Computed values

At the GGA-PBEsol level, the (1 1 0) surface of La$_{5}$As$_{4}$S (I4/mmm) (12.1 Å film) shows a surface energy of 0.65 J/m².
According to HSE06, a neutral Au vacancy (site 3 of 3) in Sr2Au4AgZn3 (P-4m2) (30-atom cell) has a density of states within about 0.4 eV of the Fermi level of 0.344 states/eV per atom.
According to GGA-PBEsol, Cs$_{2}$LiAgTiTe$_{4}$ (P2) has a hole mass (harmonic mean over directions) of 1.209 m_e and an energy of mixing from Cs2Li2TiTe4 and Cs2Ag2TiTe4 in the C222 structure of 0.965 meV/atom.
According to LDA, Cu-site Sb (Sb$_{\mathrm{Cu}}$) in delafossite YCuO$_{2}$ (R$\bar{3}$m) (1 in 7) has a net spin moment of the cell of 1.976 μB and a largest spin moment on one atom of 0.434 μB.
According to N12-SX, ZrSe2 (R-3m) has a calculated band gap of 0.98 eV. As measured, ZrSe2 (P-3m1) has a band gap of 1.12 eV (single crystal, optical absorption).
According to HSE06, the (0 1 0) surface of titanium molybdenum carbide Ti$_{3}$MoC$_{4}$ (C2/m) (6.1 Å film) has a calculated band gap of 0.00 eV.
According to LDA, EuGe2-type barium disilicide has a density of states within about 0.4 eV of the Fermi level of 0.325 states/eV per atom.
At the HSE06 level, a neutral N-site vacancy (V$_{\mathrm{N}}$) (next to 2 Cr and 4 Ti) in Ti$_{4}$CrCN$_{4}$ (C2/m) (30-atom cell, from the pure elements) (remark: not the ground state; doubtful: it includes the strain energy of another functional's geometry) shows a formation energy of 2.57 eV.